Q: What does LDA give for Cu2HfAs2 (P-3m1)?
A: The atomic volume is 16.1 Å³/atom.

Task: estimate the HSE06 result for CaLaNi2Si4 (Amm2, orthorhombic) (biaxially strained by +1% in the (100) plane).
Answer: atomic volume 17.5 Å³/atom

Q: What does HSE06 give for CdHgSnGeAs4 (I-4)?
A: The atomic volume is 26.9 Å³/atom.

Q: What does HSEsol give for SnBi3 (Pmm2)?
A: The atomic volume is 31.2 Å³/atom.

Q: What does rMS-RPBEl give for Rb2NaIrCl6 (I4/m, tetragonal)?
A: The atomic volume is 29.1 Å³/atom.

In experiments on InP (F-43m), the volume is 25.27 Å³/atom (diffraction).
Q: What does Vashishta (force field) give for zinc-blende InP (F-43m)?
A: The atomic volume is 25.3 Å³/atom.

Q: What does r2SCAN give for Mg2AuCu (P4/mmm)?
A: The atomic volume is 16.4 Å³/atom.

In the lab, unstrained SnCu (P63/mmc) shows a volume of 19.33 Å³/atom (diffraction).
Task: estimate the PET-MAD-S 1.6 (machine-learned potential) result for NiAs-type SnCu (P63/mmc) (+2% biaxial strain in the (0001) plane).
Answer: atomic volume 19.2 Å³/atom

Q: What does r2SCAN+D3(BJ) give for Y2O2BrI (P4mm)?
A: The atomic volume is 22.0 Å³/atom.

Task: estimate the HSEsol result for YNi4Sn (Cmmm, orthorhombic).
Answer: atomic volume 14.6 Å³/atom

Task: estimate the r2SCAN+D3(BJ) result for Zn3NF3 (Pm-3m, cubic).
Answer: atomic volume 10.9 Å³/atom

Task: estimate the r2SCAN+rVV10+SOC result for Zr2MoCu (Fm-3m, cubic).
Answer: atomic volume 17.8 Å³/atom

Task: estimate the r2SCAN result for NbW (Fd-3m, cubic) (under uniaxial strain of -3% in the [001] direction).
Answer: atomic volume 16.6 Å³/atom

Q: What does optPBE-vdW give for Ga2AlP2As (P-3m1, trigonal)?
A: The atomic volume is 18.1 Å³/atom.

Task: estimate the r2SCAN result for caesium nitrite (CsNO2) (Cm, monoclinic).
Answer: atomic volume 24.0 Å³/atom

Task: estimate the optB86b-vdW result for Ta3ZrW2 (P4/mmm, tetragonal).
Answer: atomic volume 17.8 Å³/atom

Task: estimate the LDA result for Pb5Se3Te2 (Immm) (at 1 GPa).
Answer: atomic volume 28.5 Å³/atom

Q: What does SOGGA give for HfPt2In (P4/mmm, tetragonal)?
A: The atomic volume is 17.7 Å³/atom.

Q: What does r2SCAN give for Mg2Cd3SSe4 (R3m, rhombohedral) (biaxially strained by -1.5% in the (0001) plane)?
A: The atomic volume is 26.6 Å³/atom.

Q: What does PBEsol give for AuAg2Zn (C2/m, monoclinic)?
A: The atomic volume is 16.0 Å³/atom.

Q: What does PBEsol+D3(BJ) give for Ba2LuPO6 (Fm-3m, cubic) (biaxially strained by +1.6% in the (001) plane)?
A: The atomic volume is 12.6 Å³/atom.

Task: estimate the PBEsol result for ZnCd3STe3 (P3m1, trigonal).
Answer: atomic volume 30.3 Å³/atom

Q: What does r2SCAN give for TaIr2Ni (P4/mmm, tetragonal)?
A: The atomic volume is 14.0 Å³/atom.

Task: estimate the PET-OMat-S (machine-learned potential) result for YZn3Ni2 (Cmmm, orthorhombic).
Answer: atomic volume 15.5 Å³/atom